Formula; Space group; Case; Theory; Remark; Theoretical band gap [eV]; expt.
Ag2AlY; No. 225; -; MS0; -; 0.00; -
LiNa3O5W(010); No. 2; 11.4 Å film; N12-SX; -; 4.18; -
HfIrSn(110); No. 216; 4.5 Å film; HSE06; -; 0.00; -
La2Sc2O4SeS; Amm2; -; MN15-L; -; 2.90; -
AuCu4Zn4; No. 139; -; r²SCAN; -; 0.00; -
S4Se2Sn3; No. 146; freestanding sheet, 3 layers; HISS; -; 1.92; -
MoPt3(110); No. 47; 4.5 Å film; PBEsol; -; 0.00; -
Ca4S3; No. 166; -; v2-sregTM; -; 0.00; -
Ag2GeHgSe2Te2; No. 42; -; HSE06; -; 0.26; -
As2Ga4InSb3(100); No. 119; 6.4 Å film; r²SCAN; doubtful: the gap is so narrow that the bands may be crossed or inverted; 0.06; -
Al5InPt4; No. 8; -; HSE06; -; 0.00; -
MgScY2(110); No. 123; 7.4 Å film; r²SCAN; -; 0.00; -
RuRhPtAl3; Amm2; (010) surface, 8.3 Å film; HSE06; -; 0.00; -
PdNb2S4Se2; C2/m; sheet, 2 layers; r2SCAN+D3(BJ)-ATM; -; 0.00; -
Ag3Al2Au8(010); No. 65; 7.5 Å film; HSE06; -; 0.00; -
delafossite silver aluminum oxide(10-10); No. 166; 6.7 Å film; HSE06; -; 0.00; bulk AgAlO2 (R-3m): optical gap = 3.6 eV (powder, diffuse reflectance)
CSiV3; No. 63; -; HISS; -; 0.00; -
O2S2Sb4SeTe; No. 8; -; r2SCAN0; -; 1.97; -
CaPb4S5; Immm; (010) surface, 8.8 Å film; LAK; -; 1.65; -
CuAgZnZrSe4; C2; -; HSE06; -; 1.82; -
CaRu2O6; P-31m; (11-20) surface, 7.8 Å film; PBEsol+DMFT; -; 0.00; -
BaO3Pd; No. 186; -; RS-DDH; -; 3.44; -
BaGaIrSr; No. 8; -; HSE06; -; 0.00; -
Si4TiZr7; No. 38; -; TM; -; 0.00; -
TiAl3; -; (111) film, about 9 Å thick, with Pt for the outermost Al; v2-sregTM; -; 0.00; -
AgCl6InK(100); No. 5; 10.4 Å film; HSE06; -; 0.00; -
CoGePt; -; (010)-oriented film, about 9 Å thick (on the ordered crystal's own axes), with Ir for the outermost Co; PBEsol; -; 0.00; -
Au5CaGa2; No. 71; -; HSEsol; -; 0.00; -
AgGe2Ir(100); No. 31; 3.7 Å film; PBEsol; -; 0.00; -
FeMnTa2; No. 225; -; mBEEF; -; 0.00; -
IrO4Ti(110); No. 109; 4.6 Å film; HSE06; -; 0.00; -
H2INa3; -; (100)-oriented film, about 9 Å thick (on the ordered crystal's own axes), with K for the outermost Na; LDA; -; 3.18; -